First-principles data

DFT (PBEsol) gives K₂CaGe₂S₄ (#12) (remark: doubtful) a direction-averaged optical dielectric constant of 6.979 and a zero-frequency electronic refractive index (directional average) of 2.642.

r2SCAN+rVV10 predicts that ReSSe (#164) has a volumetric mass density of 8.804 g cm⁻³, a mean nearest-neighbour (NN) spacing of 2.439 Å, a lattice parameter along the a axis of 3.120 Å, a unit-cell edge length c of 13.30 Å and an average distance from the Re site to its 6 nearest neighbors of 2.476 Å.

DFT (PBEsol) predicts that CdZn4O5 (R3m) has a GH of 32.05 GPa, an isotropic Young's modulus in the Voigt–Reuss–Hill (VRH) scheme of 88.99 GPa, an elastic stiffness constant C11 of 176.7 GPa, an elastic stiffness constant C12 of 111.1 GPa, an elastic stiffness constant C13 of 99.98 GPa and an elastic stiffness constant C33 of 223.9 GPa.

DFT (PBEsol) predicts that K₄Pd₂Te₃Se (#8) has a GH of 11.14 GPa, an isotropic Young's modulus in the Voigt–Reuss–Hill (VRH) scheme of 29.14 GPa, a maximum zone-centre vibrational frequency of the computational cell of 213.7 cm^-1, a ΔE_mix vs. Immm K₂PdSe₂ and Immm K₂PdTe₂ of 8.516 meV atom⁻¹, a Poisson's ratio νH in the Hill approximation of 0.308 and a polycrystalline longitudinal sound velocity of 2.977 km/s.

r2SCAN+D3(BJ) gives TiTeSe2S2 (P-1) (+3.6% biaxial strain in the (100) plane, other dimensions held) (remark: without LO-TO splitting) a highest optical phonon frequency at Γ of 304 cm^-1.

DFT (PBEsol) gives NaTl₂TaO₄ (#8) an E_form of -1.8 eV per atom.

DFT (r2SCAN) gives CsZnBiF₆ (#149) (-1.5% biaxial strain in the (10-10) plane, other dimensions held) a lowest optical phonon frequency at Γ (imaginary shown as negative) of -66.95 cm^-1, a direction-averaged optical dielectric constant of 2.241 and a zero-frequency electronic refractive index (directional average) of 1.497.

DFT (PBEsol) predicts that Na₅LiO₆ (#8) has a mean atomic volume of 13 Å3/atom.

DFT-LDA gives MgLuAu2Zn2 (P-3m1) a density of states within about 0.2 eV of the Fermi energy of 0.411 states/eV per atom.

hybrid DFT (HSE06) predicts that GaAl₅N₆ (#156) has a calculated min. direct gap of 4.600 eV.

SevenNet-0 (machine-learned potential) predicts that CoSi (#62) (+0.5% uniaxial strain along [010]) has a mean atomic volume of 12 Å3/atom.

MS2 predicts that NaKSeS (#156) has a mean atomic volume of 29 Å3/atom.

optPBE-vdW gives SiP (R-3m) (at 3 GPa) a mean atomic volume of 20 Å3/atom. Measurements on SiP (Cmc21) at ambient pressure find a volume of 20.64 Å³/atom (293 K, diffraction).

hybrid DFT (HSE06) gives GaAlAsSb (#156) (at 6 GPa) a calculated min. direct gap of 1.133 eV.

DFT (r2SCAN) predicts that ordered In₀.₄Ga₀.₆N (#160) has a lowest optical phonon frequency at Γ (imaginary shown as negative) of 58.94 cm^-1, a lattice thermal conductivity at 300 K, averaged over x, y and z of 54.26 W/(m·K), a lattice thermal conductivity perpendicular to the c axis at 300 K of 66.25 W/(m·K) and a κl,avg (300 K, no isotope scattering) of 57.57 W/(m·K).

hybrid DFT (HSE06) gives Sn3Ge2Si (I-4m2) a calculated energy gap of 0.3 eV.

hybrid DFT (HSE06) gives Sn₄SSeTe₂ (#25) a calculated energy gap of 0.0 eV.

hybrid DFT (HSE06) gives ordered Ti₀.₂₅Hf₀.₂₅Zr₀.₅ (#123) (remark: without LO-TO splitting) a highest optical phonon frequency at Γ of 167 cm^-1.

DFT-LDA gives BaSrPdAg (#216) an E_form of -0.3 eV per atom.

DFT (r2SCAN) gives Ti₂TaW₂N₅ (#156) a density of states within about 0.2 eV of the Fermi energy of 0.396 states/eV per atom.

hybrid DFT (HSE06) gives CsSnGaF₆ (#1) (-2.4% uniaxial strain along [001]) (remark: doubtful: this method may have relaxed the cell to another structure than the given one) a calculated min. direct gap of 6.075 eV.

DFT (r2SCAN) predicts that CuNi₃In₄ (#229) has a calculated energy gap of 0.0 eV.

r2SCAN0 predicts that Ca₄ZnSe₅ (#119) has a calculated min. direct gap of 3.945 eV.

DFT-LDA predicts that MgCd₂S₃ (#119) has a mean atomic volume of 23 Å3/atom.